{"compound": "CaMgIn", "space_group": "Pnma", "system": "(001) surface, 13.1 Å film", "method": "PBEsol", "surface energy σ [J/m²]": 0.8}
{"compound": "ZnCuPd3 (110) surface", "space_group": "Cmcm, no. 63", "system": "7.9-Å-thick slab", "method": "HSE12s", "remark": "doubtful", "average DOS within approximately ±0.2 eV of the Fermi level [states/eV per atom]": 0.175}
{"compound": "AlCsSe2 (001) surface", "space_group": "C2/c, no. 15", "system": "5.5-Å-thick slab", "method": "r2SCAN", "surface energy σ [J/m²]": 0.4}
{"compound": "AgNi6S8", "space_group": "R-3, no. 148", "system": "Cl incorporated on the S sublattice (Cl_S) (next to 1 Ag and 3 Ni), sublattice concentration 1/16", "method": "PBEsol", "average DOS within approximately ±0.4 eV of the Fermi level [states/eV per atom]": 0.604}
{"compound": "thortveitite (Sc2Si2O7)", "space_group": "C2/m, no. 12", "system": "Pd incorporated on the Sc sublattice (Pd_Sc), doped with 25% palladium", "method": "PBEsol+DMFT", "highest long-lived on-site d-electron moment in the paramagnetic (PM) phase [μB]": 0.807, "largest instantaneous d-shell magnetic moment [μB]": 1.198}
{"compound": "Al2GaAs3 (100) surface", "space_group": "Pmn21, no. 31", "system": "10.0-Å-thick slab", "method": "r2SCAN+SOC", "remark": "doubtful: it includes the strain energy of another functional's geometry", "surface energy σ [J/m²]": 0.8}
{"compound": "Pb4S3Se", "space_group": "P-1, no. 2", "system": "neutral Se vacancy (V_Se), pure-element reservoirs, 32-atom supercell", "method": "r2SCAN+rVV10", "remark": "doubtful", "defect formation energy [eV]": 2.5}
{"compound": "FeRh2Sn", "space_group": "I4/mmm", "system": "(100) surface, 4.1 Å film", "method": "PBEsol+SOC", "remark": "doubtful: it includes the strain energy of another functional's geometry", "surface energy σ [J/m²]": 1.9}
{"compound": "VCa2N3", "space_group": "Cmc21, no. 36", "system": "C incorporated on the N sublattice (C_N) (4-fold site), sublattice concentration 1/18", "method": "LDA", "net spin magnetisation per cell [μB]": 1, "highest spin moment of any atom [μB]": 0.515}
{"compound": "Ti4RuIr7Al4", "space_group": "Amm2", "system": "middle pair", "method": "SOGGA", "average DOS within approximately ±0.4 eV of the Fermi level [states/eV per atom]": 0.310}
{"compound": "CdPo", "space_group": "F-43m, no. 216", "system": "Ag incorporated on the Cd sublattice (Ag_Cd), sublattice concentration 1/16", "method": "r2SCAN", "unit cell dimension a [angstrom]": 6.733, "average nearest-neighbor distance at the 4-coordinate dopant site [angstrom]": 2.851, "relative variation of the volume per atom [%]": -0.849}
{"compound": "Nb4Ta2CN5", "space_group": "P-6m2, no. 187", "system": "Sb incorporated on the N sublattice (Sb_N) (site 1 of 3), sublattice concentration 1/20", "method": "SCAN+rVV10", "average DOS within approximately ±0.4 eV of the Fermi level [states/eV per atom]": 0.285}
{"compound": "Al3Rh2 (0001) surface", "space_group": "P-3m1, no. 164", "system": "10.2-Å-thick slab", "method": "HSE06", "work function φ [eV]": 4.5}
{"compound": "Al4ScLa", "space_group": "F-43m, no. 216", "method": "SevenNet-0 (machine-learned potential)", "formation enthalpy [eV per atom]": -0.5}
{"compound": "Hf3ZrO", "space_group": "Pm-3m", "method": "HSE12", "average DOS within approximately ±0.4 eV of the Fermi level [states/eV per atom]": 0.459, "arithmetic mean of the Voigt and Reuss shear moduli [GPa]": 88.94, "modulus of elasticity (Hill average) [GPa]": 220.6, "c11 [GPa]": 220.3, "c12 [GPa]": 102.2, "c44 [GPa]": 117.0}
{"compound": "Pd2Te3 (11-20) surface", "space_group": "R-3, no. 148", "system": "10.6-Å-thick slab", "method": "LDA", "average DOS within approximately ±0.2 eV of the Fermi level [states/eV per atom]": 0.506}
{"compound": "SnW2S4Se2", "system": "Cl incorporated on the Se sublattice (Cl_Se) (next to 1 Sn and 2 W) in a sheet, doped with 16.7% chlorine", "method": "r2SCAN", "calculated largest gap near EF [eV]": 0.419, "calculated ε(lowest unoccupied) − ε(highest occupied) [eV]": 0.000}
{"compound": "VWZr2C4", "system": "(11-20)-oriented slab, t ≈ 8 Å, outermost Zr atoms replaced with Ta", "method": "optB88-vdW", "remark": "doubtful: the cells may differ in a second way, such as a distortion that only some of them made, so their differences needn't come from the stated change", "work function φ [eV]": 4.4}
{"compound": "Nb2N3", "space_group": "Pnma", "method": "HSE06", "average DOS within approximately ±0.4 eV of the Fermi level [states/eV per atom]": 0.183}
{"compound": "La2Sb", "space_group": "P4/nmm, no. 129", "method": "rev-vdW-DF2", "remark": "doubtful: it includes the strain energy of another functional's geometry", "formation enthalpy [eV per atom]": -0.9, "experiment": "La2Sb (I4/mmm): formation enthalpy -293.8 kJ/mol (300 K, direct-reaction isoperibol calorimetry)"}
{"compound": "Sc2GeTe (11-20) surface", "space_group": "R3m, no. 160", "system": "9.9-Å-thick slab", "method": "r2SCAN", "calculated bandgap energy [eV]": 0.0}
{"compound": "Mg2C3", "space_group": "Pnnm", "system": "(100) surface, 15.8 Å film", "method": "r2SCAN", "surface energy σ [J/m²]": 1.5}
{"compound": "NiCo3Pt4Mn", "space_group": "Imm2, no. 44", "method": "HSE06", "magnetization M [μ_B/atom]": 1.3}
{"compound": "Cu2AgNi (11-20) surface", "space_group": "R3m, no. 160", "system": "6.6-Å-thick slab", "method": "r2SCAN", "magnetization M [μ_B/atom]": 0.2}
{"compound": "MgAgCuIn", "space_group": "F-43m", "system": "(110) surface, 4.6 Å film", "method": "HSE06", "remark": "doubtful", "average DOS within approximately ±0.2 eV of the Fermi level [states/eV per atom]": 0.275}
{"compound": "Ni2BaAs2O8", "space_group": "R-3, no. 148", "system": "Ir incorporated on the As sublattice (Ir_As), sublattice concentration 1/8", "method": "GW (G₀W₀@r2SCAN)", "calculated largest gap near EF [eV]": 2.764, "calculated ε(lowest unoccupied) − ε(highest occupied) [eV]": 2.764}
{"compound": "Ru5Si3", "space_group": "P63/mcm", "system": "neutral Si vacancy, 32-atom cell, Si-rich", "method": "HSE06", "remark": "doubtful: it includes the strain energy of another functional's geometry", "defect formation energy [eV]": 3.6}
{"compound": "CuAl4", "space_group": "R-3m", "system": "(0001) surface, 11.1 Å film", "method": "HSE06", "remark": "doubtful: it includes the strain energy of another functional's geometry", "surface energy σ [J/m²]": 0.8}
{"compound": "HoTiGe", "space_group": "P4/nmm", "method": "SCAN+rVV10", "remark": "doubtful: it includes the strain energy of another functional's geometry", "formation enthalpy [eV per atom]": -0.9}
{"compound": "Co2PtNi4", "space_group": "Imm2", "system": "(100) surface, 6.3 Å film", "method": "PBEsol", "average DOS within approximately ±0.2 eV of the Fermi level [states/eV per atom]": 1.314, "spin polarization near the Fermi level [%]": -71.96, "highest spin moment of any atom [μB]": 2.020}
{"compound": "Al3Ga2As2Sb3 (11-20) surface", "space_group": "R3m, no. 160", "system": "8.4-Å-thick slab", "method": "PBEsol", "electron affinity (EA) [eV]": 4.2}
{"compound": "VKCl6", "space_group": "F-43m, no. 216", "system": "neutral Cl vacancy (Vac_Cl), simulation box of 32 atoms", "method": "r2SCAN+rVV10", "calculated largest gap near EF [eV]": 0.547, "calculated ε(lowest unoccupied) − ε(highest occupied) [eV]": 0.000}